Simulation summary

In experiments on unstrained SiC (3-layer polytype, F-43m), the highest zone-centre phonon is 795 cm⁻¹ (Raman). Calculations on hexagonal silicon carbide (SiC) in P63/mmc (-2% uniaxial strain along [11-20]) with CHGNet 0.3.0 (machine-learned potential) (remark: without LO-TO splitting) yield an ω_max(Γ) of 693 cm^-1.
Calculations on ZnSn3O4 in P4mm with r2SCAN meta-GGA (remark: doubtful) yield a directionally averaged hole effective mass (harmonic mean) of 0.830 m0.
Calculations on rhombohedral Li2Mg4CoAu in R-3m (-2.4% uniaxial strain along [0001]) with DFT (PBE) yield a D(E) averaged from about 0.2 eV below to about 0.2 eV above EF of 0.529 states/eV per atom.
Calculations on trigonal GaAlBN3 in P3m1 with DFT (PBEsol) yield a calculated Eg of 3.2 eV.
Calculations on monoclinic Ga4Al2SbPAs4 in C2 with DFT (PBEsol) yield a CBM effective mass of 0.06 m0.
Calculations on monoclinic GeSi2O6 in C2 (+1.2% biaxial strain in the (010) plane) with PET-OMAD-S (machine-learned potential) yield an E_strained − E_unstrained of 1.172 meV per atom and a mean biaxial stress (tension positive) of 1.161 GPa.
Calculations on trigonal lanthanum lutetium oxide (LaLuO3) in P3m1 with DFT (PBEsol) (remark: doubtful) yield a CBM effective mass of 1.17 m0.
With DFT (PBE), we obtain for orthorhombic Pb3Sn3STe5 in Pmmm an E_f of -0.3 eV per atom.
With SevenNet-l3i5 (machine-learned potential), we obtain for rhombohedral CsLaCl4 in R-3m an atomic volume of 35 Å³/atom.
Calculations on tetragonal hafnium germanate (HfGeO4) in I41md with DFT (PBE) yield a C33 of 443.6 GPa, a C44 of 104.7 GPa, a Voigt-Reuss-Hill Poisson ratio ν_VRH of 0.286, a longitudinal wave velocity of the polycrystalline aggregate of 6.499 km s⁻¹, a S-wave velocity of the polycrystalline material of 3.555 km s⁻¹ and a Debye temperature from elastic constants of 524.8 K.
Calculations on orthorhombic zirconium monosilicide (ZrSi) in Cmmm with r2SCAN meta-GGA yield a D(E) averaged from about 0.2 eV below to about 0.2 eV above EF of 0.413 states/eV per atom.
With DFT-LDA, we obtain for HfSeTe in P63mc an atomic volume of 26 Å³/atom.
Calculations on indium(III) phosphide (InP) (-2% uniaxial strain along [110]) with PET-OMat-S (machine-learned potential) yield a lowest q = 0 optical phonon frequency ν_opt (minus sign if imaginary) of 285.4 cm^-1.
With HSE06 hybrid DFT, we obtain for monoclinic CsRbGe2Cl6 in Pm (-0.8% uniaxial strain along [100]) a calculated direct band gap of 4.654 eV.
Calculations on orthorhombic Mg3ZnO4 in Cmmm with RPBE yield a configurational energy relative to the ordered C2/m structure containing 42% unlike pairs of 0.885 meV per atom.
Calculations on monoclinic HfZrCN in Pm with DFT (PBE) (remark: doubtful: it includes the strain energy of another functional's geometry) yield an E_f of -1.5 eV per atom.
When HfIr3 (Pm-3m) is measured, the bulk modulus is 279 GPa (powder, high-pressure X-ray diffraction). With DFT (PBE), we obtain for L12 HfIr3 a bulk modulus B0 of 282 GPa.
When unstrained AlN (P63mc) is measured, the band gap is 6.02 eV. With HSE06 hybrid DFT, we obtain for aluminum nitride (AlN) (+1.6% uniaxial strain along [0001]) a calculated Eg of 5.3 eV.
Calculations on hexagonal IrCu in P-6m2 with DFT (PBEsol) yield a C13 of 157.3 GPa, a C33 of 395.3 GPa, a C44 of 61.55 GPa, a Drude plasma energy ħω_p averaged over directions of 6.081 eV, an intraband plasma frequency ωp (E ∥ ab) of 6.759 eV and an ωp ∥ c of 4.423 eV.
With DFT (PBE), we obtain for monoclinic HfGeSiSe6 in P2 an E_f of -0.4 eV per atom.
Calculations on In in I-43d (-3% biaxial strain in the (001) plane) with DFT-LDA (remark: doubtful) yield an E_strained − E_unstrained of 6.306 meV per atom.
Calculations on orthorhombic Co3Fe5 in Cmm2 (at 12 GPa) with PET-OMat-S (machine-learned potential) yield an atomic volume of 10 Å³/atom.
Calculations on BaBPF10 in P-62m (+1.5% biaxial strain in the (0001) plane) with PET-OMAD-S (machine-learned potential) yield an E_strained − E_unstrained of 0.613 meV per atom and a mean biaxial stress (tension positive) of 0.426 GPa.
With DFT (PBEsol), we obtain for tetragonal Pb2SnHgTe4 in P4/mmm a C33 of 90.08 GPa and a C44 of 8.64 GPa.
Calculations on orthorhombic K2NaGaAs2 in Ibam (-1% biaxial strain in the (001) plane) with DFT (PBEsol) yield an E_strained − E_unstrained of 0.963 meV per atom and a mean biaxial stress (tension positive) of -0.493 GPa.
With DFT-LDA, we obtain for orthorhombic ZrTiGe2 in Amm2 an atomic volume of 17 Å³/atom.
With rSCAN, we obtain for TlCuO in Cmcm (remark: doubtful: it includes the strain energy of another functional's geometry) an E_f of -0.5 eV per atom.
Calculations on InGaAs2 in P4/mmm with DFT (PBE) yield an E_f of 0.1 eV per atom.
Calculations on orthorhombic Ba2ScTaO6 in Pmm2 (+3% uniaxial strain along [100]) with r2SCAN meta-GGA yield an a-axis lattice constant of 4.227 Å, a b lattice parameter of 8.272 Å, a lattice parameter c of 4.094 Å, a crystal density of 6.920 g/cm3, an average nearest-neighbor distance ⟨dNN⟩ of 2.166 Å and a minimum distance from Ba to its nearest neighbors of 2.780 Å.
With GFN1-xTB (tight binding), we obtain for orthorhombic Ga2AlP3 in Imm2 an atomic volume of 22 Å³/atom.
Calculations on hexagonal tungsten carbide in P-6m2 (+1% biaxial strain in the (0001) plane) with DFT (PBE) yield a lowest q = 0 optical phonon frequency ν_opt (minus sign if imaginary) of 557.4 cm^-1.
Measurements on BaSnO3 (Pm-3m) find a highest zone-centre phonon of 723 cm⁻¹ (cubic perovskite, single crystal, LO3 mode, flux-grown, far-IR spectroscopy). With CHGNet 0.3.0 (machine-learned potential), we obtain for cubic perovskite barium tin oxide (remark: without LO-TO splitting) an ω_max(Γ) of 512 cm^-1.